{"compound": "CuO (copper(II) oxide)", "space_group": "Cmce", "method": "MACE-MPA-0 (machine-learned potential)", "remark": "doubtful: it relaxed to a cell whose proportions differ from the given one's by over 8%", "volume [Å³ per atom]": 11.2, "measured": "CuO (C2/c): volume 10.13 Å³/atom (diffraction)"}
{"compound": "AgGaSc", "space_group": "P-6m2", "method": "MACE-MPA-0 (machine-learned potential)", "bulk modulus [GPa]": 79}
{"compound": "Mg7Zn", "space_group": "P-6m2", "system": "+0.5% uniaxial strain along [1-100]", "method": "HSE06", "remark": "doubtful", "density of states within about 0.2 eV of the Fermi level [states/eV per atom]": 0.322}
{"compound": "Ga4Al2N3AsP2", "space_group": "R3", "system": "+2.4% biaxial strain in the (0001) plane, other dimensions held", "method": "r²SCAN", "density of states within about 0.4 eV of the Fermi level [states/eV per atom]": 0.068, "energy relative to the unstrained cell [meV/atom]": 14.38, "mean in-plane stress, positive in tension [GPa]": 5.894}